Calculated properties

hybrid DFT (HSE06) gives Co2Ta (#227) (uniaxial [111] strain of -3%) a calculated bandgap of 0.00 eV. hybrid DFT (HSE06) gives BaFe2O6Sr (#123) (shear strain of +6.75% between the [001] and [100] directions) a calculated bandgap of 0.00 eV. DFT-PBEsol predicts that AuInSe2 (#166) has a volume of 27.2 Å^3/atom. DFT (r2SCAN) predicts that Ru2TaZr (#123) (+2.4% [100] uniaxial strain, lateral dimensions fixed) has a calculated bandgap of 0.00 eV. DFT (r2SCAN) predicts that OP3Zr4 (#65) has an a-axis length of 7.269 angstrom, a length of lattice vector b of 10.25 angstrom, a lattice parameter c of 3.638 angstrom, a volumetric mass density of 5.804 g/cc, an average nearest-neighbour interatomic distance of 2.501 angstrom and a shortest O–neighbor distance in the first coordination shell of 2.408 angstrom. r2SCAN+D3(BJ) predicts that Hf3Se2Te4 (#164) has a volume of 28.8 Å^3/atom. PET-OMat-S (machine-learned potential) predicts that Pb4S2SeTe (#160) has an E_f of -0.51 eV atom⁻¹. DFT-PBEsol gives MgPbSnTe3 (#44) (+3% biaxial (100) strain at constant perpendicular cell length) a strain-induced change in total energy of 16.88 meV/atom and a mean biaxial stress (tension positive) of 2.778 GPa. rMS-RPBEl gives C2Cr3Hf4N5 (#160) a DOS within ~0.4 eV of E_F of 0.322 states/eV per atom, a spin polarization near E_F of 23.69 % and a maximum atom-resolved spin moment of 2.680 Bohr magnetons. hybrid DFT (HSE06) predicts that chalcopyrite silver aluminum selenide (#122) (uniaxial [110] strain of +0.8%) has an E_onset (α = 10 μm⁻¹) of 3.902 eV, a reflectance R at λ = 589 nm of 18.36 %, a n(589 nm) of 2.500, an imaginary refractive index (589 nm) of 0.001, a n(193 nm) of 2.424 and an imaginary refractive index (193 nm) of 1.613. Measurements on unstrained AgAlSe2 (chalcopyrite, I-42d) find a refractive index of 2.47. MACE-MPA-0 (machine-learned potential) gives BaBiO6Rh (#162) an incompressibility of 69 GPa. DFT (r2SCAN) gives AlO8RbSe2 (#164) (under 8 GPa) (remark: doubtful) a directionally averaged hole effective mass (harmonic mean) of 2.963 m_e. SevenNet-l3i5 (machine-learned potential) predicts that MnAu2Ag6 (P-1) has an E_f of -0.01 eV atom⁻¹. DFT (r2SCAN) predicts that NbO8TaTi2 (#21) has a net magnetization of 0.13 μB per atom. DFT (r2SCAN) gives BiPd8Sn2 (#12) (uniaxial [100] strain of +1.6%) an a-axis length of 15.04 angstrom, a length of lattice vector b of 4.053 angstrom, a lattice parameter c of 6.474 angstrom, a volumetric mass density of 11.48 g/cc, an average nearest-neighbour interatomic distance of 2.692 angstrom and a shortest Sn–neighbor distance in the first coordination shell of 2.665 angstrom. rVV10 gives C2H6O6 (#14) (under 6 GPa) a calculated bandgap of 3.59 eV. BLYP gives B2 HfRu (Pm-3m) (-1.5% uniaxial strain along [111]) a volume of 17.6 Å^3/atom. When unstrained HfRu (Pm-3m) is measured, the volume is 16.90 Å³/atom (diffraction). BEEF-vdW gives GeSiC (Ima2) a DOS within ~0.2 eV of E_F of 0.396 states/eV per atom. HSE12 predicts that AlMo4Ti5 (#123) has a calculated bandgap of 0.00 eV. MN15-L gives CsNaGeF6 (P312) a directionally averaged hole effective mass (harmonic mean) of 3.203 m_e. hybrid DFT (HSE06) predicts that Li4N2Ni (#71) (remark: not the ground state; without LO-TO splitting) has a highest phonon wavenumber at q = 0 (without LO–TO splitting) of 788 cm^-1. r2SCAN+D3(BJ) gives Cl4Sb4Se3Te (#156) ((0001) plane strained biaxially by -1.6%) a volume of 28.9 Å^3/atom. DFT-PBEsol gives Ni4SbSn (#99) (shear strain of +1.5% between the [001] and [110] directions) a DOS within ~0.2 eV of E_F of 0.674 states/eV per atom, a strain-induced change in total energy of 0.469 meV/atom and a τ_shear of 0.707 GPa. DFT (r2SCAN) predicts that Pt2Si3 (#194) (+1% [11-20] uniaxial strain, lateral dimensions fixed) has a DOS within ~0.2 eV of E_F of 0.257 states/eV per atom, a strain-induced change in total energy of 1.177 meV/atom and a uniaxial stress (tension positive) of 2.349 GPa.